Computed values

At the r²SCAN level, AgCaSrF5 (P4/mmm) shows an energy of formation of -3.31 eV/atom. According to r²SCAN+rVV10, boron oxide (P1) has a volume of 15.9 Å³/atom. As measured, B2O3 (P3121) has a volume of 9.05 Å³/atom (diffraction). According to HSE, ZnK2H2O (Cmcm) has a calculated least direct gap of 4.22 eV. At the HSE level, VCu2O5 (Pnnm) (remark: the magnetic order is undecided) shows a net moment of 0.00 μB/atom. At the r²SCAN level, BC3N (P3m1) shows an energy of formation of -0.55 eV/atom. According to r²SCAN+U+rVV10, the (120) surface of CdMnGeO4 (Imma) has a surface energy of 1.19 J/m2. According to r²SCAN, Al5Hf2Ge (P-4m2) has a calculated band gap of 0.00 eV. According to r²SCAN, thallium orthosilicate (I-4) has a density of 7.56 g/cm³, an energy above competing phases of 68 meV/atom and a cohesive energy of 4.16 eV/atom. According to r²SCAN, TaTi2C (Fddd) (spin-unpolarized) has a volume of 14.6 Å³/atom. At the r²SCAN level, PdNi3Cr3 (P4/mmm) shows an energy above competing phases of 39 meV/atom, a cohesive energy of 4.08 eV/atom and a states at Fermi level of 0.86 per eV per atom. At the GGA-PBEsol level, Zn11Y (Pm-3m) shows an energy of formation of -0.22 eV/atom. At the r²SCAN+rVV10 level, Tm2GeTe4 (C2/m) shows a volume of 31.5 Å³/atom. According to r²SCAN+rVV10, a (001) slab of PrB2O4Cl (P-1) (remark: 4f levels left out) has an ionization energy of 8.29 eV. At the r²SCAN level, Al3MnCa2 (P63/mmc) shows a largest atomic moment of 3.79 μB, a magnetisation of 0.00 T, a size of the spin polarisation at Fermi level of 0.00 % and a lead of parallel spins over the best other order of -72 meV per magnetic atom. According to r²SCAN, ScMoN2 (P63/mmc) has an energy of formation of -1.27 eV/atom. At the r²SCAN+rVV10 level, Ag2S2O5 (Cm) shows a calculated band gap of 1.75 eV. At the r²SCAN level, Cr5Ge (C2/c) shows a largest atomic moment of 2.79 μB, a magnetisation of 0.00 T and a size of the spin polarisation at Fermi level of 0.00 %. At the r²SCAN+rVV10 level, ZnCoPF (P21/c) shows an energy of formation of -1.20 eV/atom. According to r²SCAN, SnAlF7 (C2221) has a calculated band gap of 5.02 eV. At the r²SCAN+rVV10 level, Sb2B4O12C2 (P21/c) shows a volume of 12.9 Å³/atom. At the r²SCAN+U level, La5Ti4OsO18 (R3) shows a density of 6.44 g/cm³. At the r²SCAN+U level, Fe4NiZnO8 (F-43m) shows a bulk modulus of 184 GPa. According to r²SCAN, Ga2AgPd (C2/m) has an energy of formation of -0.32 eV/atom. At the HSE level, TcGaLaSrO6 (P-43m) shows a net moment of 0.15 μB/atom.